Crystal, Symmetry, Theory, Remark, Result, observed
cubic NiO, -, rVV10, -, bulk modulus K 193 GPa, bulk modulus = 205 GPa
CsCl-type YAg, -, BEEF-vdW, -, V/N 25 Å³ per atom, volume = 23.52 Å³/atom (diffraction)
orthorhombic BeSiN2, Pna21, PBEsol, -, V/N 8 Å³ per atom, volume = 8.36 Å³/atom (diffraction)
rhombohedral Tl₂O, R3̄m, "PET-MAD (a learned potential that was trained on r2SCAN), at its own relaxed structure and not DFT's", -, ΔEf -0.7 eV atom⁻¹, "formation enthalpy = -178 kJ/mol (hexagonal, 298 K)"
rhombohedral B₄C, R3̄m, optB88-vdW, -, longitudinal wave velocity vl 13.7 km s⁻¹; transverse acoustic velocity 8.51 km s⁻¹; T_Debye 1427 K, "longitudinal speed of sound = 13780 m/s (rhombohedral, 300 K, near B4C), transverse speed of sound = 8.74 km/s (ceramic, density 2.51 g/cm3), Debye temperature = 1480 K (polycrystal, from elastic constants, ultrasonic pulse-echo overlap)"
T1-Mo₅Si₃, -, RPBE, -, cell length a 9.726 Å; c-axis lattice parameter 4.940 Å, "a = 9.643, c = 4.91 Å (D8m)"
rhombohedral LiNO₃, R3̄c, HSEsol, -, calculated band-gap energy 5.3 eV, -
rock-salt YSb, Fm3̄m, r2SCAN+rVV10, -, energy required to separate the solid into free neutral atoms 4.97 eV atom⁻¹, cohesive energy = 911 kJ/mol (heats of formation)
hexagonal TiMn₂, P6₃/mmc, BEEF-vdW, -, total magnetic moment per atom 0.3 μB/atom, -
elpasolite Cs₂AgBiBr₆, -, revTPSS, -, ΔEf -1.2 eV atom⁻¹, -
tetragonal UAs₂, P4/nmm, optB88-vdW, -, m_spin(U) 1.57 μ_B, "ordered moment = 1.6 μB (for U, 4.2 K)"
tetragonal Na₃MoO₄Cl, P4/nmm, revPBE+D3, D3 may have made this false, cell length a 7.504 Å; c-axis lattice parameter 5.319 Å, "a = 7.494, c = 5.341 Å (296 K, diffraction)"
chalcopyrite AgAlTe₂, -, vdW-DF2, -, cell length a 6.627 Å; c-axis lattice parameter 12.439 Å, "a = 6.308, c = 11.854 Å (chalcopyrite)"
NaH, Fm-3m, "MACE-MPA-0 (a learned potential that was trained on PBE), at its own relaxed structure and not DFT's", -, V/N 14 Å³ per atom, volume = 14.53 Å³/atom (diffraction)
PrRu4P12, Im-3, vdW-DF2, -, bulk modulus K 122 GPa, bulk modulus = 207 GPa (filled skutterudite)
trigonal SrMn₂As₂, P3̄m1, SCAN, -, m_spin(Mn) 4.01 μ_B, "ordered moment = 3.6 μB (trigonal CaAl2Si2-type, for Mn, neutron diffraction)"